{"compound": "wurtzite CdTe", "space_group": "P63mc", "system": "(10-10) surface, 8.1 Å film", "experimental value": "CdTe (P63mc): band gap = 1.47 eV (film, UV-Vis absorption)", "method": "PBE+D3", "calculated band gap [eV]": 1.4}
{"compound": "orthorhombic perovskite barium titanium oxide", "system": "point defect Cl_O (next to 2 Ti), 16.7% Cl", "experimental value": "BaTiO3 (P4mm): band gap = 3.1 eV (undoped, approximate)", "method": "WC", "calculated widest gap near the Fermi level [eV]": 1.522, "calculated gap between filled and empty levels [eV]": 0.000}
{"compound": "trigonal Pt-Cu-Al compound PtCu₃Al₆", "space_group": "P3m1", "system": "point defect V_Cu⁰ (site 2 of 3), 30-atom cell", "method": "LAK", "density of states within about 0.4 eV of the Fermi level [states/eV per atom]": 0.231}
{"compound": "hexagonal ordered Ta₀.₅Nb₀.₅N(11-20) surface", "space_group": "P-6m2", "system": "8.8 Å film", "method": "PBEsol", "work function [eV]": 4.3}
{"compound": "ScInN2", "space_group": "C2/m", "system": "(100) surface, 14.5 Å film", "method": "rev-vdW-DF2", "calculated band gap [eV]": 0.0}
{"compound": "monoclinic SnGeSb₂Te₅(010) surface", "space_group": "Cm", "system": "12.2 Å film", "method": "PBE", "remark": "doubtful: it includes the strain energy of another functional's geometry", "surface energy [J/m²]": 0.1}
{"compound": "monoclinic PtGeO₃(010) surface", "space_group": "Cc", "system": "17.6 Å film", "method": "RPBE", "remark": "doubtful: it includes the strain energy of another functional's geometry", "surface energy [J/m²]": 1.0}
{"compound": "SnGe7", "space_group": "P3m1", "system": "neutral Ge vacancy (site 1 of 7), 32-atom cell, Sn-rich", "method": "MACE-MPA-0 (machine-learned potential)", "defect formation energy [eV]": 2.0}
{"compound": "CsGaS₂-mC16(001) surface", "system": "13.8 Å film", "method": "PBEsol+D3", "calculated smallest direct gap [eV]": 2.746}
{"compound": "cubic caesium hexachlorogermanate(111) surface", "space_group": "Fm-3m", "system": "17.7 Å film", "method": "HSE06", "calculated band gap [eV]": 3.6}
{"compound": "tetragonal Pb₃Sn₂SeTe₄", "space_group": "I4mm", "method": "r2SCAN", "remark": "doubtful: the gap is so narrow that the bands may be inverted", "mean electron mass [electron masses]": 0.19}
{"compound": "hexagonal Cr₂CO(11-20) surface", "space_group": "P-6m2", "system": "4.1 Å film", "method": "AM05", "remark": "doubtful: it includes the strain energy of another functional's geometry", "surface energy [J/m²]": 2.4}
{"compound": "W3MoN4", "space_group": "P-6m2", "system": "O substituting for N (next to 6 W), 1 in 12", "method": "PBE", "density of states within about 0.4 eV of the Fermi level [states/eV per atom]": 0.497}
{"compound": "rutile vanadium(IV) oxide", "space_group": "P4₂/mnm", "method": "HSE06", "largest spin moment on one atom [μB]": 1.025}
{"compound": "cubic ordered Sn₀.₇₅Si₀.₂₅C", "space_group": "P-43m", "method": "PBE", "energy of formation [eV per atom]": 0.6}
{"compound": "trigonal H₂P₂ZrO₆", "space_group": "P-3m1", "method": "HSE06@PBE", "calculated smallest direct gap [eV]": 6.338}